When Ca2HgSe4Zn (space group R3m) (keeping the Ca2HgZnS4 lattice) is calculated with DFT (r2SCAN) (remark: without LO-TO splitting), the highest zone-center phonon frequency is 313 cm-1.
When AlGaNSb (space group R3m) is calculated with DFT (r2SCAN) (remark: without LO-TO splitting), the highest zone-center phonon frequency is 690 cm-1.
We ran CHGNet 0.3.0 (machine-learned potential) on CeFeGe3 (space group I4mm) (ε_[001] = -1%, uniaxial) (remark: without LO-TO splitting) and found that its highest zone-center phonon frequency is 258 cm-1.
We ran DFT (PBEsol) on Ti4AlGe (space group I422) (remark: without LO-TO splitting) and found that its highest zone-center phonon frequency is 424 cm-1.
When AsGa2In2P3 (space group P3m1) is calculated with DFT (r2SCAN) (remark: without LO-TO splitting), the highest zone-center phonon frequency is 372 cm-1.
When FeGaInMn (space group Pmmm) (under biaxial strain of -3% in the (010) plane, other dimensions fixed) is calculated with SevenNet-l3i5 (machine-learned potential) (remark: doubtful: it relaxed to a cell whose proportions differ from the given one's by over 8%; without LO-TO splitting), the highest zone-center phonon frequency is 261 cm-1.
We ran DFT (r2SCAN) on MoNi3Zn2 (space group P4/mmm) (remark: without LO-TO splitting) and found that its highest zone-center phonon frequency is 265 cm-1.
We ran hybrid DFT (HSE06) on As2CaIr2 (space group I4/mmm) (remark: without LO-TO splitting) and found that its highest zone-center phonon frequency is 280 cm-1.
We ran DFT (r2SCAN) on BrIORb4 (space group I4mm) (keeping the K4OBrI lattice) (remark: without LO-TO splitting) and found that its highest zone-center phonon frequency is 279 cm-1.
When N2RuTa (space group P321) is calculated with PET-OMAD-S (machine-learned potential) (remark: without LO-TO splitting), the highest zone-center phonon frequency is 702 cm-1.
We ran DFT (LDA) on AuClNa2 (space group Fm-3m) (remark: without LO-TO splitting) and found that its highest zone-center phonon frequency is 161 cm-1.
When CaAuZn2Si (space group I4mm) (-1.2% uniaxial strain along [100]) is calculated with HISS (remark: without LO-TO splitting), the highest zone-center phonon frequency is 342 cm-1.
We ran hybrid DFT (HSE06) on Si3GeC6 (space group Cm) (-0.75% biaxial strain in the (100) plane) (remark: without LO-TO splitting) and found that its highest zone-center phonon frequency is 1007 cm-1.
We ran PET-OMat-S (machine-learned potential) on AgTeTl (space group P4/nmm) (remark: without LO-TO splitting) and found that its highest zone-center phonon frequency is 103 cm-1.
When LiN2V (space group I-42d) is calculated with PET-MAD-S 1.6 (machine-learned potential) (remark: without LO-TO splitting), the highest zone-center phonon frequency is 839 cm-1.
We ran hybrid DFT (HSE06) on AgGaCl3Br (space group P1) (+2% uniaxial strain along [100], other dimensions held) (remark: without LO-TO splitting) and found that its highest zone-center phonon frequency is 359 cm-1.
We ran DFT (r2SCAN) on Fr5CuO2Se (space group P4/mmm) (remark: without LO-TO splitting) and found that its highest zone-center phonon frequency is 612 cm-1.
When B2CS (space group I-42d) is calculated with DFT (LDA) (remark: without LO-TO splitting), the highest zone-center phonon frequency is 1035 cm-1.
When AgAlO2 (space group P63/mmc) is calculated with DFT (PBEsol) (remark: without LO-TO splitting), the highest zone-center phonon frequency is 782 cm-1. Experiment gives AgAlO2 (3-layer polytype, R-3m) a highest zone-centre phonon of 711 cm⁻¹ (powder, Raman).
We ran rVV10 on 3R-Se2Ta (applied [1-100]–[11-20] shear of +1.5%) (remark: without LO-TO splitting) and found that its highest zone-center phonon frequency is 237 cm-1.
When AgLa2Si (space group Pmmm) is calculated with hybrid DFT (HSE06) (remark: without LO-TO splitting), the highest zone-center phonon frequency is 233 cm-1.
When Cd2GeSiSr2 (space group P4mm) is calculated with DFT (r2SCAN) (remark: without LO-TO splitting), the highest zone-center phonon frequency is 223 cm-1.
When BrHK2S (space group P21/m) is calculated with PET-MAD-S 1.6 (machine-learned potential) (remark: without LO-TO splitting), the highest zone-center phonon frequency is 2618 cm-1.
When In2Al2AsSb3 (space group Pmm2) is calculated with DFT (PBEsol) (remark: without LO-TO splitting), the highest zone-center phonon frequency is 323 cm-1.
When Co2LiSi (space group Fm-3m) (keeping the LiRh2Si lattice) is calculated with hybrid DFT (HSE06) (remark: doubtful; without LO-TO splitting), the highest zone-center phonon frequency is 475 cm-1.
When PtRh2Ru (space group I-4m2) (ε_[001] = +1.5%, uniaxial) is calculated with hybrid DFT (HSE06) (remark: without LO-TO splitting), the highest zone-center phonon frequency is 216 cm-1.
We ran DFT (PBEsol) on SrMgS2O8 (space group R-3) (+3% biaxial strain in the (0001) plane, other dimensions held) (remark: without LO-TO splitting) and found that its highest zone-center phonon frequency is 1139 cm-1.
When half-Heusler BiHfIr is calculated with PET-OMAD-S (machine-learned potential) (remark: without LO-TO splitting), the highest zone-center phonon frequency is 149 cm-1.
When GeIKO6 (space group P312) (ε_[1-100] = +1.2%, uniaxial) is calculated with DFT (PBEsol) (remark: without LO-TO splitting), the highest zone-center phonon frequency is 688 cm-1.
We ran DFT (PBEsol) on Hg6MgSe6Te (space group R3m) (remark: without LO-TO splitting) and found that its highest zone-center phonon frequency is 298 cm-1.
We ran MACE-MPA-0 (machine-learned potential) on Al2Ta2Ti (space group P4/mbm) (remark: without LO-TO splitting) and found that its highest zone-center phonon frequency is 422 cm-1.
We ran DFT (r2SCAN) on Ca2CoLa4Ni3 (space group Cm) ((001) plane strained biaxially by -2%) (remark: without LO-TO splitting) and found that its highest zone-center phonon frequency is 179 cm-1.